Simulation summary

| compound | symmetry | system | method | result | observed |
|---|---|---|---|---|---|
| TiBN | Cmcm, #63 | - | DFT-PBE | net moment 0.00 μB per atom | - |
| Zr₃Ni₂RhAl₃ | P-62m, #189 | - | DFT-r2SCAN | shear modulus 58 GPa; Young's modulus 154 GPa | - |
| LaOsAl₄Si₂ | P4/mmm, #123 | - | DFT-PBE | net moment 0.00 μB per atom | - |
| Cs₃CuCoO₄ | Immm, #71 | - | DFT-r2SCAN | density 4.27 g/cm³; energy above competing phases 42 meV/atom; cohesive energy 3.74 eV/atom | - |
| Hg3AsSe4I | P63mc | - | DFT-HSE06 | calculated band gap 2.07 eV | band gap = 2.13 eV (optical absorption) |
| LuY₂O₄Br | R-3m, #166 | - | DFT-HSE06 | energy of formation -3.36 eV per atom | - |
| URuSb | P-62m | - | DFT-r2SCAN | volume 21.1 Å³ per atom | - |
| GeO₂ | Cmcm, #63 | - | DFT-HSE06 | net moment 0.00 μB per atom | - |
| Fe₃Ti₅O₁₂ | P1, #1 | - | r²SCAN+U | energy of formation -2.72 eV per atom | - |
| NiScF₆ | R-3, #148 | - | r²SCAN+U | largest atomic moment 2.27 μB; magnetisation 0.00 T; lead of parallel spins over the best other order -3 meV per magnetic atom | - |
| Y₃NCl₆ | P-1, #2 | - | r²SCAN+rVV10 | volume 24.3 Å³ per atom | - |
| Tl₂HgO₂ | Pnnm, #58 | - | DFT-HSE06 | calculated least direct gap 1.32 eV | - |
| Li₂CuSb | F-43m, #216 | - | HSE06 with spin-orbit coupling | calculated band gap 0.74 eV | - |
| La₂RhTl₈ | P4/mmm, #123 | - | DFT-r2SCAN | energy of formation -0.35 eV per atom | - |
| PbIBr | Pnma, #62 | - | DFT-PBE | energy of formation -0.81 eV per atom | - |
| BaGe2Se2S3 | C2 | - | r²SCANh | volume 27.1 Å³ per atom | - |
| AgIn2S3Cl | R-3m | - | DFT-r2SCAN | electronic permittivity by r2SCAN 5.98 | - |
| BaNdMo₂O₆ | P4/mmm, #123 | spin polarization neglected | DFT-PBE | energy of formation -2.31 eV per atom | - |
| face-centered cubic Rh | - | - | DFT-r2SCAN | volume 13.7 Å³ per atom | volume = 13.75 Å³/atom (diffraction) |
| Cu2MgO4 | Fd-3m | compare: mixture | DFT-PBE | volume in PBE 10.65 Å³ per atom; formation energy in PBE -0.999 eV per atom; largest moment on an atom in PBE 0.94 μB | - |
| La2C | R-3m | - | r²SCAN+rVV10 | calculated band gap 0.00 eV | - |
| Ag₂AuGaF₆ | P2₁/c, #14 | - | r²SCAN+rVV10 | volume 13.7 Å³ per atom | - |
| Sm₂MnMoO₆ | P2₁/c, #14 | - | r²SCAN+U | density 7.21 g/cm³; energy above competing phases 14 meV/atom | - |
| LiCa | Pm-3m, #221 | - | DFT-PBE | calculated band gap 0.00 eV | - |
| CoO2 | R-3m | - | DFT-r2SCAN | density 4.89 g/cm³; cohesive energy 4.47 eV/atom | - |
| AgNiF₃ | P6₃/mmc, #194 | - | DFT-PBE | volume 13.9 Å³ per atom | - |
| NaSO3F·H2O | Cc | - | r²SCAN+rVV10 | volume 11.7 Å³ per atom | - |
| c-Na₃PS₄ | - | - | DFT-HSE06 | calculated least direct gap 3.46 eV; density 2.20 g/cm³; energy above competing phases 6 meV/atom | density = 2.2 g/cm³ (cubic, approximate value); Na3PS4 (P-421c): band gap = 4.05 eV (powder, UV-vis diffuse reflectance) |
| K2AgVSe4 | Fddd | - | DFT-HSE06 | calculated least direct gap 2.00 eV | - |
| Cs2CuAlCl6 | I-42m | - | r²SCAN+rVV10 | net moment 0.00 μB per atom | - |
| CaLa₂Sb₂ | P4/mbm, #127 | - | DFT-r2SCAN | density 5.71 g/cm³; cohesive energy 4.28 eV/atom; states at Fermi level 0.305 per eV per atom | - |
| Ca₃MgSi₂O₈ | C2/c, #15 | - | DD-r²SCANH | excess of the least direct gap over the band gap by DD-r2SCANH 0.06 eV | - |